Within DFT-PBEsol, Co2Cu3Al2 in R3m, rhombohedral (-1% biaxial strain in the (0001) plane) is found to have an atomic volume of 12 Å3/atom.

A 2D sheet of ordered Hf0.75Zr0.25Se2 was studied in WC, where its electron affinity χ equals 5.1 eV.

Within WC, ordered Sn0.25Si0.75O2 in C2/m, monoclinic is found to have a conduction-band effective mass of 0.38 m_e.

Within DFT-PBEsol, ordered In0.5Ga0.5P0.5Sb0.5 in Pmm2, orthorhombic (+1.2% biaxial strain in the (100) plane) is found to have an atomic volume of 27 Å3/atom.

GaAlSeS in P3m1 was studied in HSE06@PBE, where its computed band-gap energy equals 1.9 eV.

BC8 silicon was studied in DFT (LDA), where its shear sound speed (polycrystalline) equals 5.065 km/s and its Debye temperature derived from elastic moduli equals 639.8 K. When Si (Ia-3) is measured, the Debye temperature is 517 K (polycrystal, calorimetric, low-temperature heat capacity). When Si (Fd-3m) is measured, the transverse speed of sound is 5.35 km/s (298 K, isotropic average from elastic moduli).

Within DFT-PBEsol, W3NbSi8 in P2/m, monoclinic is found to have a formation energy of -0.5 eV per atom.

Within DFT-PBEsol, C15 CaPd2 in Fd-3m is found to have a lowest optical-branch frequency at the BZ center (negative for an imaginary mode) of 73.70 cm⁻¹.

Sn2PbSeTe2 in P3m1, trigonal was studied in DFT-PBEsol, where its density ρ equals 7.146 g/cm^3, its average nearest-neighbor distance equals 3.077 Å, its length of lattice vector a equals 4.403 Å, its unit cell dimension c equals 10.78 Å and its mean distance between the lead site and the 6 closest atoms equals 3.137 Å.

Sr2Pt5Cd5 in P-6m2, hexagonal was studied in DFT-PBE, where its electronic density of states near the Fermi level (within about 0.4 eV) equals 0.408 states/eV per atom.

Within DFT-PBE, Tl3BiF6 in Fm-3m, cubic (at 0.5 GPa) is found to have a conduction-band effective mass of 0.83 m_e.

ZnSnN2 (zinc tin nitride) in Ima2, orthorhombic was studied in DFT (LDA), where its atomic volume equals 16 Å3/atom.

PbGeSi4 in P3m1, trigonal was studied in PET-MAD-S 1.6 (machine-learned potential), where its K0 equals 66 GPa.

ordered W0.375Mo0.625N in Pmm2, orthorhombic (Pmm2 order with 44% unlike pairs) was studied in AM05 (remark: doubtful: it includes the strain energy of another functional's geometry), where its formation energy equals -0.6 eV per atom.

Cd2ZnS2Se in I-4m2, tetragonal (+1% biaxial strain in the (001) plane) was studied in DFT (LDA), where its strain energy per atom equals 0.800 meV/atom and its direction-averaged in-plane stress σip (positive for tension) equals 0.542 GPa.

La2BiAlO6 in P-6m2, hexagonal was studied in DFT-PBE, where its orientationally averaged effective hole mass (harmonic average) equals 1.143 m_e.

CsCl-type MnHg was studied in DFT-PBE, where its electronic density of states near the Fermi level (within about 0.4 eV) equals 0.608 states/eV per atom and its largest local magnetic moment (spin contribution) equals 3.817 μ_B. In experiments on it, the ordered moment is 3.9 μB (for Mn, neutron diffraction).

Within DFT-PBE, In4GaAlP6 in Pm, monoclinic (-3% uniaxial strain along [100]) is found to have an atomic volume of 24 Å3/atom.

Sn3PO4F3 in R3 was studied in DFT (LDA), where its computed minimum direct band gap equals 3.683 eV. In experiments on it, the optical gap is 4.31 eV (at room temperature, by diffuse reflectance, on a powder).

Within DFT-PBE, Cs3As5O9 in P31m is found to have an orientationally averaged effective hole mass (harmonic average) of 1.978 m_e.

cubic CsHgCl3 (+0.75% uniaxial strain along [110]) was studied in DFT-PBE (remark: without LO-TO splitting), where its top zone-centre optical mode equals 192 cm⁻¹.

K2NaGaCl6 in Fm-3m was studied in SevenNet-0 (machine-learned potential), where its atomic volume equals 27 Å3/atom.

C3Si3N8 in Pm, monoclinic was studied in DFT-PBEsol (remark: doubtful), where its formation energy equals -0.1 eV per atom.

Within DFT (r2SCAN), thorianite (thorium dioxide) (+1.8% shear strain between [001] and [110]) is found to have a lowest optical-branch frequency at the BZ center (negative for an imaginary mode) of 263.4 cm⁻¹.